DFT results

Calculations on monoclinic barium bismuthate (space group C2/m, No. 12) ((100) in-plane biaxial strain of +2%) with PET-OMAD-S (machine-learned potential) yield a total energy per atom referenced to zero strain of 9.008 meV per atom and an average in-plane stress (σ$_{xx}$ + σ$_{yy}$)/2 (tensile > 0) of 4.299 GPa.

With EAM (force field), we obtain for orthorhombic Al$_5$Ni (space group Amm2, No. 38) (remark: doubtful: it relaxed to a cell whose proportions differ from the given one's by over 8%) a frequency of the lowest Γ-point optical mode (negative values denote imaginary frequencies) of 95.18 cm⁻¹.

With revPBE+D3(BJ), we obtain for monoclinic PbSi$_2$N$_4$ (space group Cc, No. 9) a conduction-band effective mass of 0.26 mₑ.

With PET-MAD-S 1.6 (machine-learned potential), we obtain for cubic BiCuLi$_2$ (space group Fm$\bar{3}$m, No. 225) (P = 16 GPa) a mean atomic volume of 13.4 Å³ per atom.

With PBEsol, we obtain for monoclinic silver chromium disulfide (space group C2/m, No. 12) ((001) in-plane biaxial strain of +2.4%) a first-shell S bond distance (max.) of 2.385 Å and a relative change in the (001) interplanar spacing of -2.622 %.

With PBEsol, we obtain for a two-dimensional crystal of PtHfSe$_3$Te (biaxially strained in plane by -0.8%) a total energy per atom referenced to zero strain of 1.219 meV per atom and a mean in-plane 2D stress (positive = tensile) of -0.589 N/m.

Calculations on rhombohedral Sn$_4$Fe$_3$Ru (space group R3, No. 146) with PET-OMat-S (machine-learned potential) yield a formation energy from the elements of 0.15 eV/atom.

Calculations on orthorhombic ordered In$_{0.5}$Al$_{0.5}$P$_{0.5}$As$_{0.5}$ (space group Pmm2, No. 25) ((001) in-plane biaxial strain of -4.5%) with HSE06@PBE yield a calculated VBM–CBM gap of 1.36 eV.

Calculations on KCdCO3F (space group P-6m2) with PBEsol+D3(BJ) yield a one-third of the trace of the high-frequency dielectric tensor of 2.845 and a polarization-averaged long-wavelength refractive index of 1.687.

With PET-OMAD-S (machine-learned potential), we obtain for cuprostibite (dicopper antimonide) (-1.5% strain applied along the [110] axis) a mean atomic volume of 15.7 Å³ per atom. Experiment gives unstrained Cu2Sb (P4/nmm) a volume of 16.28 Å³/atom (diffraction).

Calculations on a two-dimensional crystal of BiInPBr (biaxially strained in plane by +2%) with MS2 yield a frequency of the lowest Γ-point optical mode (negative values denote imaginary frequencies) of 58.75 cm⁻¹.

With PBEsol, we obtain for orthorhombic Zn$_2$CdCaO$_4$ (space group Amm2, No. 38) ((010) in-plane biaxial strain of +1.5%) a conduction-band effective mass of 0.20 mₑ.